When MoWTa2 in P4/mmm, #123 is calculated with HSE06 hybrid DFT, the computed E_gap is 0.00 eV.
When LiInSe2 in R-3m is calculated with HISS, the computed E_gap is 1.91 eV. Measurements on LiInSe2 (Pna21) find a band gap of 2.85 eV.
We ran HSE06 hybrid DFT on Ga2InAl5P2As6 in Cm, #8 and found that its computed E_gap is 1.91 eV.
When the (100) surface of ScNi2Al2 in P4/nmm (3.8 Å film) is calculated with r2SCAN meta-GGA, the computed E_gap is 0.00 eV.
When Ni2Ca2Ge in C2/c, #15 is calculated with HSE06 hybrid DFT, the computed E_gap is 0.00 eV.
We ran HSE12s on a (001) slab of BaNCOI in Pnma, #62 (11.8 Å slab) and found that its computed E_gap is 5.00 eV.
We ran HISS on the (100) surface of Ag2CuSnTe4 in I-42m (6.1 Å film) and found that its computed E_gap is 0.00 eV.
When RbLiHgF6 in P312 is calculated with MS0, the computed E_gap is 0.00 eV.
When BiSc3Se4S2 in P21/m, #11 is calculated with r²SCANh, the computed E_gap is 2.08 eV.
We ran DFT (PBEsol) on a (10-10) slab of W5Ta4 in P-3m1, #164 (11.7 Å slab) and found that its computed E_gap is 0.00 eV.
We ran HSE06 hybrid DFT on a (001) slab of Ga2Zn2Au5 (with a thickness of about 10 Å, orientation given in the ordered crystal's own axes) and found that its computed E_gap is 0.00 eV.
When a (11-20) slab of RhRb2F6 in P-3m1, #164 (5.9 Å slab) is calculated with HSE06 hybrid DFT, the computed E_gap is 2.46 eV.
We ran HSE06 hybrid DFT on the (010) surface of CaLaCuTe3 in P21/m (6.4 Å film) and found that its computed E_gap is 1.09 eV.
When Al4Pd5Mg in P4/mmm, #123 is calculated with HSE06 hybrid DFT, the computed E_gap is 0.00 eV.
When a (010) slab of In2ScN3 in Immm, #71 (11.6 Å slab) is calculated with SCAN+rVV10, the computed E_gap is 0.98 eV.
When a (100) slab of Zn3CaGe2 in C2/m, #12 (14.4 Å slab) is calculated with HSE12s, the computed E_gap is 0.00 eV.
We ran HSE06 hybrid DFT on the (100) surface of MgHg2Zn2Se5 in I-4m2 (8.3 Å film) and found that its computed E_gap is 1.98 eV.
When the (001) surface of Sr3AgIn in Cmcm (11.3 Å film) is calculated with HSE06 hybrid DFT, the computed E_gap is 0.00 eV.
We ran HSE03+SOC on Pd2MgSb in Fm-3m, #225 and found that its computed E_gap is 0.00 eV.
When a (100) slab of Ga5InN6 in C2, #5 (9.7 Å slab) is calculated with DFT (PBEsol), the computed E_gap is 1.23 eV.
When Al5Ni2Co2Ru in Amm2, #38 is calculated with vdW-DF2, the computed E_gap is 0.00 eV.
We ran SOGGA on a (11-20) slab of SnTi2N (about 8 Å thick, orientation given in the ordered crystal's axes, with lead in place of the outermost tin) and found that its computed E_gap is 0.00 eV.
When a (10-10) slab of Fe2Yb in P63/mmc, #194 (4.3 Å slab) is calculated with DFT (PBEsol), the computed E_gap is 0.00 eV.
When a sheet of orthorhombic PdS2 in Pbca (1 layer) is calculated with rev-vdW-DF2, the computed E_gap is 1.30 eV. As measured, bulk PdS2 (Pbca) has a band gap of 0.8 eV (powder, upper end of quoted experimental range 0.7-0.8 eV).
We ran r2SCAN meta-GGA on a (010) slab of Al2CuPd2Y3Mg in Amm2, #38 (6.2 Å slab) and found that its computed E_gap is 0.00 eV.
When VSiGe in P3112 is calculated with PBEsol+DMFT, the computed E_gap is 0.00 eV.
We ran HISS+SOC on Ga3As2Sb in Cmc21, #36 and found that its computed E_gap is 0.94 eV.
When the (110) surface of Ca2Pd6Sb in C2/m (9.7 Å film) is calculated with v2-sregTM, the computed E_gap is 0.00 eV.
We ran TASK on a (100) slab of AlZnZr2 in I4/mmm, #139 (6.4 Å slab) and found that its computed E_gap is 0.00 eV.
We ran r2SCAN meta-GGA on Pt2Mo2Ti3Ta in I4mm, #107 and found that its computed E_gap is 0.00 eV.
We ran r2SCAN meta-GGA on GaRu2Ni2Y4 in Cm, #8 and found that its computed E_gap is 0.00 eV.
When Ga5PAs3Sb in Imm2 is calculated with HSE06 hybrid DFT, the computed E_gap is 1.12 eV.